Calculated properties

Formula; Symmetry; Case; Functional; Remark; Result; experiment
MoRu2Ni intermetallic; P4/mmm; -; PBEsol; -; lowest optical phonon frequency at Γ (imaginary shown as negative) 125.0 cm^-1; -
AgBiCuK4Sb; Cm; ε_[001] = +1.5%, uniaxial; PET-OMAD-S (machine-learned potential); -; "strain energy 0.403 meV per atom; uniaxial stress σ (positive in tension) 0.260 GPa"; -
AsFCl2; Cm; at 1 GPa; PBE0; -; calculated smallest direct gap 5.256 eV; -
FeP (iron phosphide); I4/mmm; -; PBEsol; -; "density of states within about 0.4 eV of the Fermi energy 1.185 states/eV per atom; largest local spin magnetic moment μ_spin 1.648 μB"; FeP (Pnma): ordered moment 0.37 μB (for Fe, 4.2 K, Fe II site)
NbFe4Co; F-43m; -; PBEsol; without LO-TO splitting; highest optical phonon frequency at Γ 426 cm^-1; -
4H-CSi; -; -; MS2; -; calculated smallest direct gap 3.686 eV; CSi (3C, F-43m): smallest direct gap 6.0 eV (298 K)
Mn2V3AlS8; R-3m; -; r2SCAN+rVV10; -; atomic volume 18 Å^3/atom; -
Zr2SOH2Br2; Pm; -; rev-vdW-DF2; -; ΔH_f -1.6 eV atom⁻¹; -
ordered SnS0.25Se0.75; P4/mmm; cell parameters taken from Pb4SSe3; WC; -; calculated band gap E_g 0.0 eV; unstrained SnS0.25Se0.75 (alloy, Pnma): band gap 0.94 eV (300 K)
Na2CdPbO4; P2/m; -; r2SCAN+rVV10; doubtful: it includes the strain energy of another functional's geometry; ΔH_f -1.5 eV atom⁻¹; -
BaMgAu intermetallic; P4/nmm; -; mBEEF; -; ΔH_f -0.7 eV atom⁻¹; -
Cd6S5Te; R3; ε_[1-100] = -0.5%, uniaxial; Stillinger-Weber (force field); -; atomic volume 26 Å^3/atom; -
Mo2NbSe4Te2; P3m1; -; LDA; -; magnetic moment 0.0 μ_B/atom; -
MoFe2Pt3; P4/mmm; -2.4% biaxial strain in the (001) plane; PBEsol+SOC; -; magnetic moment 1.0 μ_B/atom; -
Mg2Sc2O5 (magnesium scandium oxide); P6_3/mmc; ε_[1-100] = -1.5%, uniaxial; MS2; -; calculated smallest direct gap 3.818 eV; -
Ni4InSn2Sb; Pmm2; on the lattice of Au4InSn2Sb; r²SCAN; doubtful: a control may not isolate what it is meant to, or may not be quite as described; "mean nearest-neighbour distance 2.570 Å; mean Ni-site bond distance (CN = 9) 2.807 Å"; -
Mn3CoPtNi intermetallic; P4mm; -; PBEsol; -; atomic volume 13 Å^3/atom; -
C2H7N3O2; P-1; +2.4% biaxial strain in the (010) plane; r²SCAN; -; directional harmonic mean hole mass ⟨1/m_h*⟩⁻¹ 4.283 m0; -
CS2; Cmce; at 4 GPa; r2SCAN+D3(BJ); -; calculated band gap E_g 2.4 eV; -
B2 AlNi; Pm-3m; -; EAM (force field); -; atomic volume 13 Å^3/atom; volume 11.96 Å³/atom (diffraction)
PuB12 (plutonium boride); Fm-3m; ε_[001] = +2%, uniaxial; r²SCAN; -; magnetic moment 0.3 μ_B/atom; -
NbPt2Co intermetallic; P4/mmm; -; optB86b-vdW+SOC; -; calculated band gap E_g 0.0 eV; -
C22H18N2O2S4; P2_1/c; external pressure of 2 GPa; PET-OMAD-S+D3(BJ) (machine-learned potential); "doubtful: it relaxed to a cell whose proportions differ from the given one's by over 8%; without LO-TO splitting"; highest optical phonon frequency at Γ 3119 cm^-1; -
Y2AuPd3 intermetallic; P4mm; ε_[100] = +1%, uniaxial; HSE06; doubtful; density of states within about 0.2 eV of the Fermi energy 0.311 states/eV per atom; -